WC predicts that neutral hydrogen in an interstitial position (H$_{i}$) in Cs$_{3}$SO$_{4}$F (space group P-43m) (36-atom cell) (remark: doubtful: differences from other cells or methods may come from unequal k-meshes, smearings or other settings) has a largest local magnetic moment (spin contribution) of 0.824 μB. GGA-PBEsol predicts that a neutral Ca vacancy in CaSiF6 (space group Fm-3m) (32-atom cell, from the pure elements) has a formation energy of 14.21 eV. r²SCAN predicts that gallium substituting for platinum (GaPt) (next to 8 Ni and 4 Pt) in Co$_{2}$Pt$_{5}$Ni$_{5}$ intermetallic (space group C2/m) (1 in 15) has a density of states within about 0.4 eV of the Fermi energy of 0.910 states/eV per atom, a near-E$_{F}$ spin polarization of -60.95 %, a net magnetic moment of the simulation cell (spin only) of 28.75 μB and a largest local magnetic moment (spin contribution) of 2.153 μB. PET-MAD-S 1.6 (machine-learned potential) gives silver substituting for copper (AgCu) (site 1 of 2) in NiCu$_{6}$Zn intermetallic (space group P4/mmm) (1 in 24) a substitution energy of 0.55 eV. HSE predicts that Y$_{2}$Cu$_{2}$GeSn (11-20) (space group P3m1) (4.4 Å film) has an ionization potential of 3.54 eV. HSE predicts that a neutral Y-on-Pd antisite (site 3 of 4) in YNb2Pd9 (space group I4/mmm) (24-atom cell, from the pure elements) (remark: doubtful: it includes the strain energy of another functional's geometry) has a formation energy of 1.43 eV. GGA-PBEsol predicts that MgSeO$_{4}$ (100) (space group I-4) (10.8 Å film) has a calculated minimum vertical band gap of 3.521 eV. HSE predicts that a neutral chlorine vacancy defect (VCl) (next to 3 Mn) in MgMn$_{2}$Cl$_{6}$ (magnesium manganese chloride) (space group C2/m) (36-atom cell) (remark: not the ground state) has a calculated max. energy gap near E$_{F}$ of 2.295 eV, a calculated ε(lowest unoccupied) − ε(highest occupied) of 2.136 eV, a net magnetic moment of the simulation cell (spin only) of 39 μB and a largest local magnetic moment (spin contribution) of 4.615 μB. r²SCAN-L gives the (10-10) surface of Y$_{3}$RhGa$_{3}$Si$_{2}$ (yttrium rhodium gallium silicide) (space group P-62m) (17.7 Å film) a density of states within about 0.2 eV of the Fermi energy of 0.350 states/eV per atom. HSE gives the (010) surface of La$_{3}$Mn$_{2}$N$_{5}$ (lanthanum manganese nitride) (space group Immm) (7.5 Å film) (remark: not the ground state) a calculated E$_{gap}$ of 0.00 eV. PET-OMat-S (machine-learned potential) gives CoCu$_{5}$Sn$_{6}$ intermetallic (space group R-3) a volume per atom of 18.9 A^3/atom. r²SCAN predicts that the (101) surface of MoSi2-type Au2Al (space group I4/mmm) (15.6 Å film) has a surface energy γ of 1.22 J m-2. r²SCAN predicts that HfCu$_{4}$Zn intermetallic (space group F-43m) has a density of states within about 0.4 eV of the Fermi energy of 0.266 states/eV per atom. GGA-PBEsol predicts that the (11-20) surface of Mo$_{2}$Ru$_{3}$Ni intermetallic (space group P3m1) (5.4 Å film) has a density of states within about 0.2 eV of the Fermi energy of 1.253 states/eV per atom. r²SCAN gives Au$_{2}$Pd$_{3}$Sn$_{2}$ intermetallic (space group C2/m) a calculated E$_{gap}$ of 0.00 eV. r²SCAN gives LaNi$_{2}$Al$_{3}$ intermetallic (space group P6/mmm) a lattice parameter a of 5.378 Å and a lattice constant c of 4.031 Å. GGA-PBEsol predicts that the (010) surface of Ti$_{2}$NbMo$_{3}$ intermetallic (space group Amm2) (8.7 Å film) has a work function φ of 4.43 eV. r²SCAN predicts that B19 TiPd (space group Pmma) has a density of states within about 0.2 eV of the Fermi energy of 1.031 states/eV per atom and an average Fermi velocity of 3.210 10⁵ m/s. GGA-PBEsol predicts that Mg$_{4}$IrPtIn$_{2}$ intermetallic (space group P-6m2) has a lowest zone-center optical phonon frequency (negative if imaginary) of 52.91 cm⁻¹. r²SCAN gives YSc$_{3}$Sb$_{3}$Te (space group Amm2) a volume per atom of 26.6 A^3/atom. GGA-PBEsol gives the (001) surface of WCo$_{8}$ intermetallic (space group I4/mmm) (5.2 Å film) a mean nearest-neighbour distance of 2.427 Å, a film thickness t from the outermost nuclear positions of 3.508 Å and a minimum interatomic distance of 2.404 Å. HSE predicts that the (100) surface of GeO2 (space group Pnma) (4.8 Å film) has a calculated minimum vertical band gap of 4.602 eV. Measurements on bulk GeO2 (rutile, P42/mnm) find a band gap of 4.68 eV (10 K, optical absorption). r²SCAN+D3(BJ) predicts that CaAg$_{2}$SiSe$_{4}$ (100) (space group I222) (10.6 Å film) has an ionization potential of 5.39 eV. r²SCAN predicts that V$_{6}$BC$_{3}$ (space group C2/m) has a volume per atom of 9.9 A^3/atom.